- W2V2S5Se3 (space group P3m1), P_S (site 1 of 5), 6.67% P: r2SCAN+D3(BJ) average DOS within approximately ±0.4 eV of the Fermi level 0.216 states/eV per atom, spin polarization near E_F -16.98 %, total spin magnetic moment of the cell 2.921 μB, maximum spin magnetic moment on a single atom 0.994 μB
- TaNb2Ru5 (space group Pbam), (100) slab, 5.4 Å film: r2SCAN+SOC average DOS within approximately ±0.2 eV of the Fermi level 1.057 states/eV per atom
- BaPt2Ga2 (space group I4/mmm), K_Ba, 1 in 5: r2SCAN+SOC average DOS within approximately ±0.4 eV of the Fermi level 0.488 states/eV per atom
- TiTa2W2Mo4 (space group C2/m), (100) surface, 6.4 Å film: HISS theoretical band gap 0.00 eV
- TaMoFe4 (space group P-3m1): EAM (force field) (remark: without LO-TO splitting) maximum zone-center phonon frequency (no LO-TO splitting) 427 cm-1
- Zr4Ta2SiC4 (space group C2/m): GGA-PBEsol average DOS within approximately ±0.4 eV of the Fermi level 0.332 states/eV per atom, arithmetic mean of the Voigt and Reuss shear moduli 120.6 GPa, Hill-averaged Young's modulus 298.1 GPa, maximum zone-centre vibrational frequency of the computational cell 626.9 cm-1, formation energy referenced to the C2/m phases of Zr4Ta2C5 and Zr4Ta2Si5 162.2 meV atom⁻¹, Voigt-Reuss-Hill Poisson ratio ν_VRH 0.236
- MnCuSn2S6 (space group Pm): r2SCAN+rVV10 theoretical band gap 0.00 eV
- Sc5Al3N8 (space group P2/m), neutral v_Sc (site 2 of 4), 32-atom cell: LDA (remark: doubtful) total spin magnetic moment of the cell 0.062 μB, maximum spin magnetic moment on a single atom 0.015 μB
- TiPdZn2 (space group F-43m), (110) slab, 10.8 Å film: GGA-PBEsol electron work function 4.39 eV
- Ru2B3C (space group Fmm2): GGA-PBEsol avg. distance from C to its 3 NNs 1.744 Å
- LuScC3N6 (space group R3): r²SCAN (remark: doubtful) CBM effective mass 1.80 m₀
- Sn3GeS4Se4 (space group Pm): optB88-vdW (remark: doubtful) CBM effective mass 0.42 m₀
- Ta4VRe6Si (space group Amm2): r²SCAN mean atomic volume 15.4 A^3/atom
- MgPt2Al (space group P4/mmm): GGA-PBEsol mean atomic volume 14.9 A^3/atom
- TiTa5 (space group P2_1/m): r²SCAN unit-cell parameter a 5.733 Å, lattice parameter b 4.653 Å, c 8.532 Å
- KLaSSe (space group R3m): HSE mean atomic volume 30.8 A^3/atom
- Hg2ZnSe3 (space group P3m1), (11-20) slab, 6.3 Å film: HSE theoretical band gap 1.80 eV
- Al5NP3As (space group Imm2), (010) slab, 3.8 Å film: HSE12 theoretical minimum vertical band gap 2.551 eV
- orthorhombic WP2, (100) slab, 4.7 Å film: HSE theoretical band gap 0.00 eV [measured: bulk WP2 (Cmc21): band gap 0 eV (a metal, no gap)]
- V2MoMn (space group Fm-3m): PET-OMat-S (machine-learned potential) longitudinal wave velocity of the polycrystalline aggregate 6.418 km/s, polycrystalline transverse sound velocity 3.253 km/s, θ_D^el 459.3 K
- TlAlMo2O8 (space group P-3m1), neutral O vacancy (2-fold site), 36-atom cell: evGW0@r2SCAN theoretical HOMO-LUMO gap 4.149 eV
- MgHf2Ni4Al (space group P-3m1), (10-10) surface, 3.6 Å film: HSE theoretical band gap 0.00 eV
- Y2I3 (space group C2/m), neutral v_I (site 3 of 3), 30-atom cell: rVV10 theoretical widest gap in the density of states around E_F 0.475 eV, theoretical HOMO-LUMO gap 0.475 eV
- NiRh3Al8 (space group Pm-3m): MACE-MPA-0 (machine-learned potential) polycrystalline transverse sound velocity 2.893 km/s, θ_D^el 379.7 K
- Hf2Nb2CN3 (space group P4/mmm), Ti_Hf (next to 6 N), 1 in 8: PET-OMat-S (machine-learned potential) ΔE_sub 0.32 eV
- In3Ga3P5As (space group Pm), Sn_Ga (site 1 of 3), 1 in 6: LDA theoretical HOMO-LUMO gap 0.000 eV
- Zn8SSe4Te3 (space group Pm), neutral Te vacancy (site 2 of 3), 32-atom cell, from the pure elements: r²SCAN formation enthalpy 3.15 eV
- B3N2As (space group I-4m2), (100) surface, 8.5 Å film: PET-MAD-S 1.6+D3(BJ) (machine-learned potential) surface energy per unit area 0.61 J m⁻²
- Lu2Rh5B4 (space group Fmmm): GGA-PBEsol incompressibility 207 GPa
- Ge6SnTe8 (space group R-3), sheet, 2 layers: rev-vdW-DF2 electron affinity χ 5.13 eV
- Y4AgZn (space group P4/mmm), (110) slab, 5.0 Å film: LDA average DOS within approximately ±0.2 eV of the Fermi level 1.346 states/eV per atom
- TiMnIrSn (space group F-43m), (110) slab, 4.4 Å film: r²SCAN (remark: doubtful) surface energy per unit area 1.11 J m⁻²